First-principles data

PBE0@PBE gives K2CaC2O6 (R-3m) (-3% biaxial strain in the (10-10) plane) a computed E_g (direct) of 7.426 eV.
HSE06@PBE gives BaPbZr2O6 (Pmm2) (+3% uniaxial strain along [001], other dimensions held) a computed E_g (direct) of 5.008 eV.
GW (G0W0@PBEsol) gives AlAs3Ga2 (P3m1, trigonal) (using the Ga2AlP3 cell parameters) a computed E_g (direct) of 2.383 eV.
GGA-PBE gives LaN4Sr2Ta (C2/m, monoclinic) a computed E_g (direct) of 0.661 eV.
HSE predicts that Cd2O4Si (Pbam, orthorhombic) has a computed E_g (direct) of 2.484 eV.
vdW-DF-C09 predicts that Al5GaAs6 (P31m) has a computed E_g (direct) of 1.573 eV.
r²SCAN predicts that ZB InP has a computed E_g (direct) of 1.038 eV. When it is measured, the band gap is 1.35 eV (cubic (-43m)).
PBE0 gives ScGaAl2N4 (P3m1) a computed E_g (direct) of 5.126 eV.
r²SCAN gives HfO4Sn (P-421m, tetragonal) (uniaxial [110] strain of -1.5%) a computed E_g (direct) of 3.422 eV.
r2SCAN+rVV10 gives GeSnTe2 (Pmn21, orthorhombic) (remark: doubtful: the gap is so narrow that the bands may be crossed or inverted) a computed E_g (direct) of 0.490 eV.
HSE06@PBE predicts that AlBP2 (Amm2) has a computed E_g (direct) of 1.543 eV.
GFN1-xTB (tight binding) gives O2Ti (P3221, trigonal) ((0001)-plane biaxial strain: -0.8%) a computed E_g (direct) of 3.204 eV. Measurements on unstrained O2Ti (anatase, I41/amd) find a smallest direct gap of 3.5 eV.
HSE predicts that HfSi2O6 (C2) has a computed E_g (direct) of 6.962 eV.
GGA-PBEsol predicts that O8Ti3Zr (P2/m, monoclinic) has a computed E_g (direct) of 2.096 eV.
HSE06@PBE predicts that O2SnZn (P4mm, tetragonal) has a computed E_g (direct) of 2.577 eV.
PBE+D3(BJ) gives GaBPSb (R3m) a computed E_g (direct) of 1.207 eV.
PBE0@PBE predicts that O2PbSn (Pma2, orthorhombic) ((001)-plane biaxial strain: +2%) (remark: doubtful: the k-points may have missed a band edge, or a crossing of bands) has a computed E_g (direct) of 3.482 eV.
HSE predicts that zinc-blende ClCu ((110)-plane biaxial strain: +0.75%) has a computed E_g (direct) of 2.320 eV. In experiments on unstrained ClCu (sphalerite, F-43m), the band gap is 3.4 eV (4.2 K, direct).
PBE+D3(BJ) predicts that MoSSe (P-6m2, hexagonal) ((0001)-plane biaxial strain: +1%) has a computed E_g (direct) of 0.767 eV.
PBE0 predicts that wurtzite GaSb (P63mc) (+0.5% biaxial strain in the (0001) plane) has a computed E_g (direct) of 1.346 eV. In the lab, GaSb (P63mc) shows a band gap of 0.84 eV (nanostructure, monochromated valence EELS onset).
HSE06@PBE predicts that La2O2Se (P-3m1, trigonal) ((10-10)-plane biaxial strain: -0.5%) has a computed E_g (direct) of 3.987 eV.
PBEsol+D3(BJ)+SOC gives TiHfO4 (F-43m) (+0.5% biaxial strain in the (001) plane) a computed E_g (direct) of 4.070 eV.
GW (G0W0@PBE) predicts that 2H-AlP (under an applied pressure of 1 GPa) has a computed E_g (direct) of 3.347 eV. Experimentally, AlP (zincblende, F-43m) at ambient pressure has a smallest direct gap of 3.63 eV (4 K, optical).
mBJ predicts that Cd2S3SeZn2 (P3m1, trigonal) (uniaxial [0001] strain of +1%) has a computed E_g (direct) of 2.566 eV.
PBE+D3(BJ) gives Al4SSeTe2 (P3m1, trigonal) a computed E_g (direct) of 1.195 eV.
GW (G0W0@PBE) predicts that In2GaAlO6 (P-6m2) (-2.25% biaxial strain in the (0001) plane) has a computed E_g (direct) of 4.075 eV.
GGA-PBE gives I6InLi2Sc (Fm-3m, cubic) a computed E_g (direct) of 1.690 eV.
HSE06@PBE gives SSe3W2 (Cm, monoclinic) ((001)-plane biaxial strain: +2.4%) a computed E_g (direct) of 1.776 eV.
GGA-PBE gives a sheet of MgSc2Se4 a computed E_g (direct) of 1.892 eV.
PBE0 gives MgSc4Se8Zn (F-43m, cubic) a computed E_g (direct) of 2.155 eV.
GGA-PBEsol gives cubic GaN (under an applied pressure of 6 GPa) a computed E_g (direct) of 1.918 eV. In experiments on GaN (cubic, F-43m) at ambient pressure, the band gap is 3.3 eV.
LDA gives Br8HfTi (P2, monoclinic) a computed E_g (direct) of 1.740 eV.